Computed values

monoclinic CuMoO3 in C2/c by r2SCAN+U => G 76 GPa, elastic modulus 204 GPa
full-Heusler Fe2TaAl in Fm-3m, (110) surface, no spin by r²SCAN => surface energy γ 3.23 J/m^2
orthorhombic Pt2TiGe in Pmm2 by r²SCAN => E_form -0.84 eV/atom
ScSn3Bi5 in P-6m2 by r2SCAN+rVV10 => mean atomic volume 30.9 Å^3/atom
monoclinic GdInO2 in C2/m by r²SCAN => mean atomic volume 16.3 Å^3/atom
chalcopyrite NaPN2 in I-42d by AFQMC on cohesion (with the RPA's size correction) => E_coh (AFQMC) 4.34 eV/atom, proportion of the cohesion energy arising from correlation effects 48 %
monoclinic V7WO16 in Cm by r2SCAN+U => ρ 5.42 g/cm3, energy relative to competing phases 1 meV per atom
BiRuO4 in P2/c by HSE06 => computed bandgap energy 1.16 eV
trigonal Ti3Cu3Sb4 in P-3m1 by r2SCAN+rVV10 => largest site-resolved magnetic moment 0.60 μ_B, saturation magnetic polarisation Js 0.00 T, abs(P(EF)) 0.00 %, energy by which FM order is favored over the best competing order -5 meV per magnetic atom
Ni4FeO5 in I4/m by r2SCAN+U => largest site-resolved magnetic moment 3.41 μ_B, saturation magnetic polarisation Js 0.00 T
orthorhombic ordered GaSb0.5As0.5 in Pna21 by r2SCAN+rVV10 => ρ 5.52 g/cm3, energy relative to competing phases 26 meV per atom, cohesive energy 3.28 eV/atom
tetragonal YC in I4/mmm, spin-unpolarized by r2SCAN+rVV10 => mean atomic volume 17.6 Å^3/atom
monoclinic Cr2SnO5 in P21/c by r2SCAN+U+rVV10 => E_form -2.22 eV/atom
rhombohedral WIr3Si4 in R3 by r²SCAN => mean atomic volume 14.2 Å^3/atom
zinc-blende BP by r²SCAN => E_form -0.48 eV/atom; vs experiment: formation enthalpy -115.5 kJ/mol, or -0.5984 eV/atom (298 K, fluorine combustion calorimetry)
tetragonal Gd2Cr2O7 in I41/a by r2SCAN+U => mean atomic volume 11.5 Å^3/atom
monoclinic TiMoSi2 in P21/m by r²SCAN => mean atomic volume 14.4 Å^3/atom
trigonal InTaF8 in P321 by r2SCAN+rVV10 => magnetic moment 0.00 μB per atom
tetragonal Cu2Ga in I4/mmm, spin-unpolarized by r²SCAN => ρ 8.71 g/cm3, cohesive energy 3.61 eV/atom, total DOS at the Fermi energy 0.23 per eV per atom
tetragonal CaTi2O5 in P42/mnm, spin-unpolarized by r²SCAN => ρ 3.88 g/cm3, cohesive energy 6.52 eV/atom
monoclinic CuMg4V2O10 in C2 by HSE06 => magnetic moment 0.00 μB per atom
tetragonal Nb2CuB2 in P4/mbm, spin-unpolarized by r²SCAN => mean atomic volume 11.4 Å^3/atom
Sc(BH4)3 in Fm-3c by r2SCANh => magnetic moment 0.00 μB per atom
monoclinic Ni3Bi2S2 in C2/m by r²SCAN => mean atomic volume 18.4 Å^3/atom; vs experiment: volume 18.28 Å³/atom (diffraction)